Simulation summary

Crystal	Space group	Case	Method	Remark	Result	experiment
Sn3GeHf2N8	Pm	-	PBE	-	density ρ 6.482 g cm⁻³; mean nearest-neighbour distance 1.996 Å; unit-cell parameter a 8.696 Å; unit-cell edge length b 3.423 Å; c-axis lattice parameter 8.781 Å; β angle of the conventional unit cell 118.4 °	-
AlB2P2Sb(11-20) surface	P3m1	slab thickness = 7.2 Å	HSE06@PBE	-	calculated band gap Eg 0.97 eV	-
ferroelectric lithium niobate(11-20) surface	R3c	slab thickness = 5.2 Å	PBE	-	valence band maximum below the vacuum level 6.75 eV	-
V2MoReS8	-	nanosheet	PBE	-	enthalpy of formation -0.83 eV/atom	-
TiMoCo2Si2(100) surface	Pmn2_1	slab thickness = 5.4 Å	PBE	-	calculated band gap Eg 0.00 eV	-
NbWSSe3	P3m1	-	GFN1-xTB (tight binding)	-	density of states within about 0.4 eV of the Fermi energy 0.562 states/eV per atom	-
Pt4SeS7	P3m1	sheet, 3 layers	HSE03	doubtful	valence band maximum below the vacuum level 5.83 eV	-
rock-salt ScP	Fm-3m	-	LDA	-	volume per atom 17.6 Å^3/atom	volume = 18.74 Å³/atom (diffraction)